DFT results

According to PET-OMAD-S+D3(BJ) (machine-learned potential), SiHBr3 (P63) (at 2 GPa) has a cell volume per atom of 23.2 Å³ per atom. According to PBEsol, ordered BaZn₀.₅Cd₀.₅ (Imm2) has a cell volume per atom of 32.2 Å³ per atom. According to PBEsol, SrCuO₂ (Cmcm) has a cell volume per atom of 14.1 Å³ per atom. At the HSE06+D3(BJ) level, 6R-TaSe₂ (+0.5% axial strain in the [112̄0] direction) shows a cell volume per atom of 20.2 Å³ per atom. In the lab, unstrained TaSe2 (P63/mmc) shows a volume of 21.67 Å³/atom (diffraction). According to rVV10, CsTiS₂ (R3m) has a cell volume per atom of 24.0 Å³ per atom. At the MACE-MPA-0 (machine-learned potential) level, Mn₃Zn₁₁ (Immm) shows a cell volume per atom of 14.9 Å³ per atom. At the MACE-MPA-0+D3(BJ) (machine-learned potential) level, Ge2HfSiO8 (Pmmm) shows a cell volume per atom of 9.9 Å³ per atom. According to PET-OMat-S (machine-learned potential), SrCu2O3 (Cmmm) has a cell volume per atom of 13.7 Å³ per atom. According to MACE-MPA-0 (machine-learned potential), NiCu₆ (Fmmm) has a cell volume per atom of 11.9 Å³ per atom. According to PBEsol, PbZnSTe (R3m) (at 0.5 GPa) has a cell volume per atom of 23.8 Å³ per atom. According to PBEsol, B5AlP5As (P3m1) (-1.5% uniaxial strain along [11-20]) has a cell volume per atom of 13.0 Å³ per atom. According to SCAN, TaP (I41md) (-1.5% biaxial strain in the (100) plane) has a cell volume per atom of 15.2 Å³ per atom. At the HSE06 level, Ru₄IrRhSi₂ (P4̄m2) shows a cell volume per atom of 13.3 Å³ per atom. At the r²SCAN+D3(BJ) level, 4Hb-TaS2 (P63/mmc) (+1.5% uniaxial strain along [1-100]) shows a cell volume per atom of 19.4 Å³ per atom. In experiments on unstrained TaS2 (Fmm2), the volume is 35.06 Å³/atom (diffraction). According to PET-OMAD-S (machine-learned potential), ordered Sr₂Mg₀.₅Zn₀.₅Sb₂ (Cm) ((001) in-plane biaxial strain of +0.75%) has a cell volume per atom of 32.2 Å³ per atom. According to PBEsol, Lu₂Cr₂C₃ (C2/m) ((100) in-plane biaxial strain of +0.8%) has a cell volume per atom of 12.4 Å³ per atom. According to PBEsol, SrBi₂NbO₆ (R3) has a cell volume per atom of 15.0 Å³ per atom. At the r2SCAN level, MnFeCo₃Ni₃ (Cccm) ((001) in-plane biaxial strain of -1%) shows a cell volume per atom of 11.1 Å³ per atom. At the PBEsol+D3(BJ) level, KBa2O6Br (Fm-3m) shows a cell volume per atom of 14.6 Å³ per atom. At the PBEsol level, Ba₅In (P4/mmm) shows a cell volume per atom of 50.8 Å³ per atom. According to r2SCAN, MgAg₂ZrSe₄ (I4̄) ((001) in-plane biaxial strain of +3.6%) has a cell volume per atom of 27.8 Å³ per atom. At the r2SCAN level, rock-salt ScN (Fm-3m) (-0.5% biaxial strain in the (001) plane) shows a cell volume per atom of 11.4 Å³ per atom. Measurements on unstrained ScN (Fm-3m) find a volume of 10.94 Å³/atom (diffraction). At the PET-OMat-S (machine-learned potential) level, NiAuIn (Imma) shows a cell volume per atom of 18.9 Å³ per atom. At the PBEsol level, La₂VAlO₆ (P4/mmm) shows a cell volume per atom of 11.1 Å³ per atom.